DFT results

| compound | symmetry | case | theory | remark | result | observed |
|---|---|---|---|---|---|---|
| 2H-InAs | - | - | revTPSS | doubtful: it includes the strain energy of another functional's geometry | formation energy -0.17 eV/atom | InAs (F-43m): formation enthalpy = -58.6 kJ/mol, or -0.304 eV/atom (298 K) |
| AlBiSb2Te6 | #160 | - | r2SCAN+D4 | - | density of states within about 0.2 eV of the Fermi level 0.027 states/eV per atom | - |
| Sn2Si3Ge5 | #119 | +3% biaxial strain in the (100) plane | WC | - | energy relative to the unstrained cell 17.34 meV/atom; mean in-plane stress, positive in tension 3.465 GPa | - |
| Mo2N | #166 | - | PET-MAD-S 1.6 (machine-learned potential) | - | volume 11.9 Å³/atom | Mo2N (I41/amd): volume = 11.76 Å³/atom (diffraction) |
| TaWMoN3 | R3 | - | GGA-PBE | - | formation energy -0.51 eV/atom | - |
| Ga3Te2Se | - | sheet, +3% biaxial strain in its plane | PBE0@PBE | doubtful | ionization energy 6.04 eV | - |
| Ge2SiC | #115 | +1% biaxial strain in the (100) plane | GFN1-xTB (tight binding) | - | volume 18.2 Å³/atom | - |
| CuIr | #123 | on the lattice of NiCu | GGA-PBEsol | - | mean distance to the nearest neighbour 2.466 Å; mean distance from the Ir site to its 12 nearest neighbours 2.481 Å | - |